First-principles data

formula & symmetry & functional & compressional wave velocity v$_{p}$ [km s⁻¹] & transverse speed of sound [km s⁻¹] & Θ$_{D}$ [K] & experiment \\
\hline
LuCoC$_{2}$ & Amm2 & DFT (LDA) & 6.01 & 3.40 & 505 & Debye temperature 444 K (orthorhombic CeNiC2-type, calorimetric, low temperature specific heat) \\
rock-salt vanadium monoxide & - & r2SCAN+D3 & 7.54 & 4.19 & 621 & Debye temperature 614 K \\
rock-salt sodium bromide & - & LAK & 3.66 & 2.15 & 239 & longitudinal speed of sound 3.33 km/s (298 K), transverse speed of sound 1.885 km/s (298 K), Debye temperature 225 K (measured at about half the Debye temperature) \\
EuZn$_{2}$P$_{2}$ & P-3m1 & DFT (LDA) & 4.79 & 2.70 & 338 & - \\
Ni$_{3}$S$_{2}$ (nickel subsulphide) & R32 & vdW-DF3-opt2 & 5.94 & 3.09 & 434 & - \\
B$_{6}$P (boron subphosphide) & R-3m & DFT-PBEsol & 13.2 & 8.51 & 1353 & Debye temperature 1160 K (boron carbide type, from elastic constants, sound velocities) \\
corundum-type Ti2O3 & R-3c & vdW-DF2 & 8.44 & 4.39 & 657 & longitudinal speed of sound 8.535 km/s (α-Al2O3 type, 296 K, Hill average of single-crystal constants, ultrasonic pulse), transverse speed of sound 4.529 km/s (α-Al2O3 type, 300 K, Hill average of single-crystal constants, ultrasonic pulse), Debye temperature 674 K (calorimetric, specific heat) \\
spinel CuRh2S4 & Fd-3m & revTPSS & 5.22 & 2.23 & 292 & - \\
antifluorite magnesium plumbide & - & r2SCAN+D3 & 4.07 & 2.51 & 278 & Debye temperature 275 K (from elastic constants, from measured elastic constants) \\
α-beryllia & - & vdW-DF-cx & 11.8 & 7.17 & 1233 & longitudinal speed of sound 11.5 km/s (ceramic, Thermalox grade, sample density 2.84 g/cm3), transverse speed of sound 7059 m/s, or 7.059 km/s (ceramic, 99.5% pure, density 2.86 g/cm3, goniometric acoustic velocity), Debye temperature 1173 K (approximate) \\
tetragonal thallium indium ditelluride & I4/mcm & DFT (LDA) & 2.63 & 1.49 & 158 & Debye temperature 148 K (TlSe type) \\
fluorite-type CoSi2 & Fm-3m & rev-vdW-DF2 & 7.39 & 3.69 & 524 & Debye temperature 510 K \\
zinc-blende ZnS & F-43m & LAK & 5.54 & 2.95 & 356 & longitudinal speed of sound 5.38 km/s (sphalerite, isotropic polycrystal average), transverse speed of sound 2.56 km/s (sphalerite), Debye temperature 339 K (calorimetric, low-temperature heat capacity) \\
hexagonal ReB2 & P63/mmc & DFT (LDA) & 7.64 & 4.75 & 749 & Debye temperature 738 K (polycrystal, 300 K, from elastic constants, resonant ultrasound spectroscopy) \\
B3 aluminum antimonide & - & vdW-DF3-opt2 & 4.66 & 2.65 & 281 & longitudinal speed of sound 4.85 km/s (298 K), transverse speed of sound 2.84 km/s, Debye temperature 292 K (zincblende, 300 K) \\
Li$_{2}$Pd$_{3}$B & P4$_{3}$32 & optB88-vdW & 4.68 & 2.00 & 280 & Debye temperature 221 K (cubic, calorimetric, low-temperature fit, normal state at 7 T, heat capacity) \\
hcp scandium & P6$_{3}$/mmc & BLYP & 5.57 & 3.19 & 361 & longitudinal speed of sound 5.57 km/s, transverse speed of sound 3.07 km/s, Debye temperature 360 K (calorimetric, low-temperature limit) \\
EuIn$_{2}$As$_{2}$ & P6$_{3}$/mmc & DFT-r2SCAN & 3.84 & 2.24 & 244 & - \\
K3Mo10O30 & C2/m & BLYP & 4.21 & 2.43 & 267 & K0.30MoO3 (alloy, C2/m): Debye temperature 320 K (calorimetric, low-temperature specific heat) \\
Ba$_{4}$Au$_{3}$Ge$_{20}$ & Pm-3n & r2SCAN+rVV10 & 4.02 & 2.14 & 248 & Debye temperature 249 K (type-I clathrate, calorimetric, heat capacity) \\
carobbiite (potassium fluoride) & - & AM05 & 4.54 & 2.61 & 320 & longitudinal speed of sound 4.651 km/s (rock salt, 298 K, Hill average of single-crystal constants, ultrasonic pulse), transverse speed of sound 2.571 km/s (rock salt, 295 K, Hill average of single-crystal constants, ultrasonic pulse), Debye temperature 328 K (NaCl structure, 298 K, from elastic constants, from room-temperature elastic constants) \\
Ni$_{3}$TeO$_{6}$ (nickel orthotellurate) & R3 & DFT-PBE & 6.43 & 3.36 & 509 & - \\
rock-salt LaN & Fm-3m & vdW-DF2 & 5.58 & 3.17 & 387 & Debye temperature 300 K (calorimetric) \\
AlB2-type tantalum diboride & - & DFT-PBEsol & 6.96 & 4.13 & 652 & Debye temperature 452 K (calorimetric, low temperature, acoustic modes only convention, low-temperature heat capacity) \\
hcp technetium & P6$_{3}$/mmc & revPBE & 6.44 & 3.41 & 464 & longitudinal speed of sound 6220 m/s (hcp, polycrystal, 298 K), transverse speed of sound 3270 m/s, or 3.27 km/s (hcp, polycrystal, 298 K), Debye temperature 411 K (A3) \\
ThCr2Si2-type LaPd$_{2}$As$_{2}$ & - & r2SCAN+rVV10 & 4.51 & 2.25 & 278 & Debye temperature 261 K (ThCr2Si2 type, collapsed tetragonal, calorimetric) \\
alpha-calcium & - & BLYP & 3.87 & 1.97 & 186 & longitudinal speed of sound 4180 m/s (fcc (A1), 348 K), transverse speed of sound 2210 m/s (fcc (A1), 348 K), Debye temperature 226 K (calorimetric, fitted to heat capacity curve) \\
KOs$_{2}$O$_{6}$ & Fd-3m & rev-vdW-DF2 & 6.05 & 3.51 & 475 & Debye temperature 280 K (β-pyrochlore) \\
ErAG garnet & - & DFT-PBEsol & 7.16 & 4.10 & 618 & Debye temperature 630 K \\
vanadium aluminum carbide MAX phase & - & RPBE & 8.36 & 5.17 & 736 & longitudinal speed of sound 7.989 km/s (polycrystal, ultrasonic speeds of sound), transverse speed of sound 4913 m/s (211 MAX phase), Debye temperature 681 K (211 MAX phase, calorimetric) \\
Co$_{2}$Al$_{5}$ & P6$_{3}$/mmc & OFR2 & 7.63 & 4.54 & 629 & Debye temperature 601 K (single crystal, calorimetric, relaxation calorimetry) \\
half-Heusler LuPtBi & - & optB88-vdW & 3.37 & 1.74 & 199 & Debye temperature 190 K (cubic half-Heusler, calorimetric, specific heat) \\